DFT results

[rev-vdW-DF2] Ge2SbGaTe5 (P3m1, no. 156), +0.75% biaxial strain in the (0001) plane (remark: doubtful): cell parameter along the c axis = 16.58 Å
[DFT (PBEsol)] Zn2SnGeO6 (R3, no. 146) (remark: doubtful: it includes the strain energy of another functional's geometry): heat of formation = -1.61 eV atom⁻¹
[PET-OMat-S (machine-learned potential)] ZrSnTe4, sheet, +0.8% biaxial strain in its plane: strain energy = 0.858 meV atom⁻¹, mean in-plane stress (σxx + σyy)/2 (negative in compression) = 0.348 N/m
[DFT (PBEsol)] CoPtPd2Si4 (Pm, no. 6): shortest Si nearest-neighbour distance = 2.301 Å, longest Si bond length in the first coordination shell = 2.640 Å
[PET-OMat-S (machine-learned potential)] VPtPd2Si4 (Pm, no. 6): bulk elastic modulus = 150 GPa
[GFN1-xTB (tight binding)] hexagonal-diamond Ge (P63/mmc), -2% biaxial strain in the (0001) plane: softest optical mode frequency at q = 0 (negative if unstable) = 46.09 cm^-1
[DFT-LDA] GaAlBAs3 (P3m1, no. 156): harmonic average of the effective mass of holes over crystal directions = 0.154 m₀, modulus of rigidity (Hill average) = 51.97 GPa, isotropic Young's modulus in the Voigt–Reuss–Hill (VRH) scheme = 130.2 GPa, C11 = 154.0 GPa, C12 = 47.94 GPa
[DFT (PBE)] Ir3Ge7-type molybdenum antimonide, at 4 GPa: calculated energy band gap = 0.00 eV
[MACE-MPA-0 (machine-learned potential)] TiCoSi (P-62m, no. 189), -1% uniaxial strain along [1-100]: atomic volume = 12.9 Å^3/atom
[DFT (PBEsol)] Cr2HfCN2 (I4/mmm, no. 139) (remark: not the ground state): DOS within ~0.2 eV of EF = 0.659 states/eV per atom, spin polarization around the Fermi energy = 60.14 %, maximum local spin moment = 2.347 μB
[MACE-MPA-0 (machine-learned potential)] rock-salt SnSe (Fm-3m): modulus of rigidity (Hill average) = 19.92 GPa, isotropic Young's modulus in the Voigt–Reuss–Hill (VRH) scheme = 52.46 GPa, C11 = 109.2 GPa, C12 = 16.87 GPa, C44 = 10.43 GPa, Poisson's ratio (Voigt–Reuss–Hill average) = 0.317; vs experiment: SnSe (α, Pnma): shear modulus = 16 GPa, Young's modulus = 39 GPa, Poisson's ratio = 0.22
[rev-vdW-DF2] NiBr2 (R-3m), at 3 GPa: atomic volume = 21.3 Å^3/atom; vs experiment: NiBr2 (R-3m) at ambient pressure: volume = 24.21 Å³/atom (diffraction)